GGA-PBEsol gives ThNiSn [F4̄3m] (remark: without LO-TO splitting) a top zone-centre optical mode of 155 1/cm. GGA-PBE gives SrCaF₄ [R3̄m] ((0001) in-plane biaxial strain of +3%, no out-of-plane cell relaxation) (remark: without LO-TO splitting) a top zone-centre optical mode of 310 1/cm. r2SCAN meta-GGA predicts that Hg4SSe3 [P3m1] (remark: without LO-TO splitting) has a top zone-centre optical mode of 244 1/cm. PET-OMAD-S (machine-learned potential) gives Hg2InVAs4 [I-4] (remark: without LO-TO splitting) a top zone-centre optical mode of 324 1/cm. PET-OMat-S (machine-learned potential) gives an atomically thin sheet of GeSe (+3% in-plane biaxial strain) (remark: without LO-TO splitting) a top zone-centre optical mode of 237 1/cm. rev-vdW-DF2 predicts that SrN₂ [I4/mmm] (same cell size and shape as CaN₂) (remark: without LO-TO splitting) has a top zone-centre optical mode of 1596 1/cm. DFT-LDA predicts that Al4PAs3 [Amm2] (remark: without LO-TO splitting) has a top zone-centre optical mode of 408 1/cm. GGA-PBEsol gives TiNbAlC [P6̄m2] (remark: without LO-TO splitting) a top zone-centre optical mode of 659 1/cm. GGA-PBEsol predicts that orthorhombic InVO₄ (remark: without LO-TO splitting) has a top zone-centre optical mode of 933 1/cm. In the lab, InVO4 (Cmcm) shows a highest zone-centre phonon of 918 cm⁻¹ (Raman). MACE-MPA-0 (machine-learned potential) gives Ta₈C₃N₅ [Pmm2] (Pmm2-type order, 46% pairs of dissimilar atoms) (remark: without LO-TO splitting) a top zone-centre optical mode of 690 1/cm. DFT-LDA predicts that PbSnSSe [P4/mmm] (+1% [110] uniaxial strain) (remark: without LO-TO splitting) has a top zone-centre optical mode of 118 1/cm. r2SCAN meta-GGA gives MoSiAs [P4/nmm] (on the lattice of NbSiAs) (remark: without LO-TO splitting) a top zone-centre optical mode of 421 1/cm. GGA-PBEsol predicts that cubic BaF2 [Fm-3m] (remark: without LO-TO splitting) has a top zone-centre optical mode of 243 1/cm. In the lab, it shows a highest zone-centre phonon of 240.9 cm⁻¹ (fluorite, single crystal, 300 K, Raman spectroscopy). r2SCAN meta-GGA predicts that CsNC [Amm2] (on the lattice of CsNO) (remark: without LO-TO splitting) has a top zone-centre optical mode of 2147 1/cm. r2SCAN meta-GGA gives Si₃C [P4̄m2] (remark: without LO-TO splitting) a top zone-centre optical mode of 633 1/cm. PBEsol+D3 gives In₂SeS [P6₃mc] (remark: without LO-TO splitting) a top zone-centre optical mode of 282 1/cm.